First-principles data

formula  symmetry  case  measured  theory  remark  result
mitrofanovite Pt3Te4  -  Co on the Pt site (next to 3 Pt and 3 Te), site fraction 1/12  -  DFT-PBEsol  -  energy of substitution 0.96 eV
MoCrAsP3  No. 8  -  -  DFT-HSE06  -  E_form -0.24 eV/atom
Cd3Pb5Sn2Se4Te6  C2  -  -  DFT-r2SCAN  doubtful: the cell and its end members may not have kept one structure  energy of mixing ΔE_mix (reference states: Pb4SnSe2Te3 and Cd4SnSe2Te3, both in space group Imm2) 15.82 meV per atom
Ta2NbW3Mo6 (001)  No. 71  d_slab = 13.4 Å  -  DFT-PBEsol  -  electron work function 4.64 eV
HfO2  Pca21  In substituting for Hf, 1 in 8  -  DFT-r2SCAN  -  lattice parameter a 5.233 Å; b lattice parameter 5.067 Å; c lattice constant 5.101 Å; average distance from the dopant site to its 7 nearest neighbors 2.231 Å; change in average atomic volume 1.308 %
Zr2VMo2Ir  Cmcm  -  -  MS-B86bl  -  D(E) averaged from about 0.4 eV below to about 0.4 eV above E_F 0.808 states/eV per atom
NbPtS2Se2  Pm  sheet, 2 layers  -  rVV10  -  cleaving energy 0.51 J m-2
Ba2MgAl3Ge4  P-4m2  neutral Ge vacancy (site 3 of 3), 30-atom cell, from the pure elements  -  DFT (LDA)  doubtful: it includes the strain energy of another functional's geometry  formation energy 2.13 eV
C16N8H48BrCl3  No. 1  -  -  DFT (LDA)  doubtful: it includes the strain energy of another functional's geometry  energy of mixing ΔE_mix (reference states: C4N2H12Br and C4N2H12Cl, both in space group P21/c) 0.345 meV per atom
Ca3GaN  No. 221  O on the N site, site fraction 1/7  -  DFT-r2SCAN  -  lattice parameter a 4.841 Å; average distance from the dopant site to its 6 nearest neighbors 2.449 Å; change in average atomic volume -0.674 %
MgCdZn3Te5 (010)  No. 44  d_slab = 8.8 Å  -  DFT-HSE06  -  E_vac − E_VBM 5.87 eV
V4InC2As  P-6m2  (11-20) surface, 7.6 Å film  -  BEEF-vdW  -  electron work function 4.30 eV
MgLi2SiSTe3  No. 8  -  -  DFT-PBEsol  -  V/N 26.9 A^3/atom
Mg2HgS3  Fdd2  -  -  HSE12  -  computed minimum direct band gap 3.103 eV
SnGe3 (001)  No. 63  8.3 Å film with H-terminated surfaces  -  DFT-r2SCAN  -  distance between the slab's top and bottom atomic planes, not counting H 6.286 Å; minimum interatomic distance excluding H atoms 2.438 Å
NbMo  Fd-3m  (001) surface, 12.8 Å film  -  DFT-HSE06  doubtful: it includes the strain energy of another functional's geometry  surface formation energy 3.37 J m-2
In3Al2AsSb4 (100)  No. 5  d_slab = 9.9 Å  -  DFT-HSE06  -  conduction band minimum below the vacuum level 3.79 eV
Ti6C3SO  No. 5  -  -  DFT-HSE06  -  E_form -1.36 eV/atom
LaIrGe2  -  (001) surface slab, ≈9-Å-thick layer  -  DFT-PBEsol  -  computed energy gap 0.00 eV
YAuOSe  No. 67  S on the O site, site fraction 1/8  -  DFT-r2SCAN  -  energy of substitution 4.56 eV
MnGa2Se4 (manganese selenogallate)  No. 82  Ge on the Ga site (site 2 of 2), 10% Ge-doped  undoped MnGa2Se4 (I-4): band gap = 2.5 eV (single crystal, 298 K, optical absorption edge)  RS-DDH  doubtful  computed maximum gap around the Fermi energy 0.988 eV
CsSnSb  P3m1  Bi substituting for Sb, 1 in 9  -  DFT-HSE06  doubtful: it includes the strain energy of another functional's geometry  energy of substitution 0.21 eV
Ir3Ni7  C2/m  (100) surface, 12.6 Å film  -  SevenNet-l3i5 (machine-learned potential)  -  surface formation energy 3.23 J m-2
Ba2Mn3As2O2  No. 139  -  -  DFT-HSE06  not the ground state  computed energy gap 0.00 eV